Calculated properties

## Rb$_4$GaBr$_5$ (I4, No. 79), using the K$_4$GaBr$_5$ cell parameters
PBEsol results
remark: without LO-TO splitting
top zone-centre optical mode: 129 cm^-1

## SrSn$_2$As$_2$ (R$\bar{3}$m, No. 166)
PBEsol results
lattice parameter a: 4.217 angstrom
lattice parameter c: 26.47 angstrom
crystal density: 5.802 g/cm³
⟨d$_{NN}$⟩: 2.853 angstrom
experimental value: a = 4.204, c = 26.728 Å (quoted from the structure determination of Asbrand et al.)

## ZrNbAs (I4/mmm, No. 139)
r2SCAN+SOC results
E$_f$: -1.0 eV atom⁻¹

## ordered HgSe$_{0.4}$Te$_{0.6}$ (R3m, No. 160), +1.5% [1$\bar{1}$00] uniaxial strain, lateral dimensions fixed
HSE06 results
computed energy gap: 0.0 eV

## TiAuAl (F$\bar{4}$3m, No. 216)
BEEF-vdW results
computed energy gap: 0.6 eV

## LiFeO$_6$Cl (P312, No. 149)
PBE0 results
computed energy gap: 3.5 eV

## CdAl4Sb4Te (R3m)
PET-OMAD-S (machine-learned potential) results
K$_0$: 50 GPa

## ordered Ge$_{0.25}$Si$_{0.75}$ (P2/m, No. 10), (010) biaxial strain, ε = -1.5%
r²SCAN results
mean atomic volume: 20 Å^3/atom

## Ga$_2$SiTe (I$\bar{4}$2d, No. 122), [001] axis strained uniaxially by +1%
PBEsol results
energy difference ΔE with respect to the unstrained lattice: 0.507 meV/atom
uniaxial normal stress (compression negative): 0.644 GPa

## BaSr$_3$Zn$_4$In$_4$ (Pm, No. 6)
BEEF-vdW results
mean atomic volume: 29 Å^3/atom

## Hf2GeN (P63/mmc), -1.2% biaxial strain in the (0001) plane
LAK results
mean atomic volume: 15 Å^3/atom

## GeSi9 (I-4)
HSE06 results
computed direct gap E$_g$,dir: 1.859 eV